First-principles data

| Formula | Space group | Case | Functional | Remark | Volume [Å3/atom] | experimental value |
|---|---|---|---|---|---|---|
| Ba2TiSnO6 | P4mm | - | rigid-ion Morse (force field) | doubtful | 13 | - |
| tetragonal LaLuAl2O6 | I-42m | -2% biaxial strain in the (001) plane | SevenNet-l3i5 (machine-learned potential) | - | 10 | - |
| trigonal CdHgSTe | P3m1 | - | DFT (PBE) | - | 32 | - |
| HfSnF8 | P2 | - | PBE+D3(BJ) | - | 14 | - |
| trigonal Te | - | +0.5% biaxial strain in the (10-10) plane | PBEsol+D3 | - | 32 | unstrained Te (P3121): volume 33.94 Å³/atom (diffraction) |
| monoclinic Li4AgF5 | C2/m | -0.75% biaxial strain in the (001) plane | DFT (PBEsol) | - | 10 | - |
| tetragonal Hg4S2TeSe | P-4m2 | +3.6% biaxial strain in the (110) plane | Stillinger-Weber (force field) | - | 28 | - |
| rhombohedral VWCN | R3m | +2% uniaxial strain along [0001] | PW91 | - | 10 | - |
| trigonal Cd2SeTe | P3m1 | at 8 GPa | PET-OMAD-S (machine-learned potential) | - | 27 | - |
| Cd3SeTe2 | P3m1 | - | PET-OMAD-S+D3(BJ) (machine-learned potential) | - | 31 | - |
| rhombohedral ZrSi2N4 | R3m | +1.2% biaxial strain in the (0001) plane | DFT (PBEsol) | - | 10 | - |
| KW2O4 | Fd-3m | at 3 GPa | PET-OMAD-S (machine-learned potential) | - | 13 | - |
| orthorhombic TaRuIrCo | Pmmm | - | DFT-LDA | - | 13 | - |
| orthorhombic FeCuPdNi | Pmm2 | - | DFT (PBE) | - | 13 | - |
| rhombohedral Sn2Ge3 | R-3m | -0.8% biaxial strain in the (0001) plane | GFN1-xTB (tight binding) | - | 27 | - |
| trigonal VSnS3Se | P3m1 | - | PBE+D3(BJ) | - | 20 | - |
| Hf5ZrN6 | P-62m | +0.75% uniaxial strain along [0001] | DFT (PBE) | - | 12 | - |
| hexagonal Si2GeC | P63mc | +3% biaxial strain in the (0001) plane | DFT (PBE) | - | 16 | - |
| four-layer hexagonal BaRuO3 | - | - | DFT (PBE) | - | 14 | BaRuO3 (R-3m): volume 13.78 Å³/atom (diffraction) |
| hexagonal AlB2N3 | P-6m2 | - | SevenNet-0+D3(BJ) (machine-learned potential) | - | 10 | - |
| SnGeSi4N8 | Pm | - | DFT (PBE) | - | 12 | - |
| orthorhombic YTlOSe | Pmm2 | +1.6% biaxial strain in the (010) plane | DFT (PBE) | - | 30 | - |
| tetragonal ZrSi3 | I4/mmm | - | DFT (PBE) | - | 16 | - |
| orthorhombic PbSi2C3 | Imm2 | +2.4% uniaxial strain along [010] | PBEsol+D3(BJ) | - | 12 | - |